Calculated properties

compound; symmetry; case; expt.; functional; remark; result
rhombohedral BeGeAs2(11-20) slab; R3m; t_film = 3.9 Å; -; DFT (PBEsol); -; electron affinity 4.4 eV
NbW; P21/m; -; -; DFT (PBEsol); -; density of states within about 0.2 eV of the Fermi level 0.661 states/eV per atom
NiSi; Pmmn; (010) surface, 8.2 Å film; -; DFT (PBE); doubtful: it includes the strain energy of another functional's geometry; surface energy 1.6 J/m²
InAl2P3; P3m1; (11-20) surface, 4.0 Å film; -; HSEsol; -; ionization energy 6.3 eV
rhombohedral ZnSnCTe(11-20) slab; R3m; t_film = 5.7 Å; -; DFT (PBEsol); -; work function 4.5 eV
rock-salt tin selenide(110) slab; -; t_film = 6.3 Å; -; DFT (PBEsol); -; surface energy 0.6 J/m²
monoclinic HfSnSO3; Cm; -; -; DFT (r2SCAN); -; hole mass (harmonic mean over directions) 1.704 m_e
monoclinic Sr2ZrRuO6; C2/m; -; -; DFT (PBE); -; magnetic moment 0.2 μB per atom
orthorhombic Ta3CN2(010) slab; Amm2; t_film = 4.6 Å; -; DFT (r2SCAN); -; density of states within about 0.2 eV of the Fermi level 1.008 states/eV per atom
orthorhombic WMoTe4; Pmma; 2D slab, 3-layer stack; -; rVV10; -; ionization energy 4.9 eV
SC16 gallium arsenide(110) slab; Pa-3; t_film = 4.9 Å; bulk GaAs (zincblende, F-43m): band gap 1.42 eV (300 K, spectroscopic ellipsometry); hybrid DFT (HSE06); doubtful: the cells may differ in a second way, such as a distortion that only some of them made, so their differences needn't come from the stated change; computed smallest direct gap 1.329 eV
triclinic SnGeS3Se; P1; -; -; DFT (r2SCAN); -; mean distance from Ge to its 4 nearest neighbours 2.257 Å